DFT results

Na2In2SeTe3 [C2] | HSE | theoretical smallest direct gap 2.181 eV
CdBe4S2Se3 [Imm2], +1.5% uniaxial strain along [010] | r²SCAN | energy relative to the unstrained cell 1.498 meV/atom | uniaxial stress, positive in tension 1.759 GPa
Ga2B2N2SbAs [Cm] | MS0 | density of states within about 0.2 eV of the Fermi level 0.068 states/eV per atom
ordered AgAlS0.5Se1.5 [C2], +2.4% strain applied along the [100] axis | GGA-PBEsol (remark: without LO-TO splitting) | top optical phonon 402 cm-1
BaHfBi2 [R-3m], +1% biaxial strain in the (0001) plane | GGA-PBEsol (remark: without LO-TO splitting) | top optical phonon 121 cm-1
ceria (cerium(IV) oxide) [Fm-3m], +2.4% strain applied along the [110] axis | GGA-PBEsol | volume 13.2 Å³/atom; vs lab value: unstrained CeO2 (Fm-3m): volume = 13.20 Å³/atom (diffraction)
Tl2BaSn2Te4 [C2/m], -3% strain applied along the [010] axis | r²SCAN (remark: without LO-TO splitting) | top optical phonon 150 cm-1
EuVNiAs2 [I-4m2] | N12 | net moment 1.56 μB/atom
ordered LiMg0.5Cd0.5Sb [P-4m2] | PET-MAD-S 1.6+D3(BJ) (machine-learned potential) (remark: without LO-TO splitting) | top optical phonon 331 cm-1
zinc-blende beryllium selenide | GGA-PBEsol | Poisson's ratio (Hill average) 0.226 | longitudinal speed of sound in a polycrystal 5.921 km/s | transverse speed of sound in a polycrystal 3.525 km/s | elastic Debye temperature 453.0 K
CsTlLi2Sn2S4 [Cm] | HSE (remark: doubtful: it relaxed to a cell whose proportions differ from the given one's by over 8%; without LO-TO splitting) | top optical phonon 445 cm-1
Ba2ScTaO6 [I4/mmm], same cell size and shape as Ba2YTaO6 | HSE06+BSE | binding energy of the lowest direct exciton 0.483 eV | refractive index at 589 nm with excitons 2.273
CuCo5 [P-62m] | mBEEF | density of states within about 0.2 eV of the Fermi level 0.615 states/eV per atom | spin polarisation near the Fermi level -57.78 % | largest spin moment on one atom 1.818 μB
YCa2SbO6 [R3] | GGA-PBEsol | lowest optical phonon at the zone centre (negative if imaginary) 161.8 cm⁻¹ | mean electronic relative permittivity 3.988 | long-wavelength refractive index (mean over directions) 1.997 | birefringence (extraordinary less ordinary index) -0.029
Na2CdGeSe2S2 [C2] | vdW-DF3-opt1 | mean electron mass 0.45 m_e
CaLa2Zn [P4/mmm], under biaxial strain of +0.8% in the (100) plane | PBEsol+D3(BJ) | volume 28.9 Å³/atom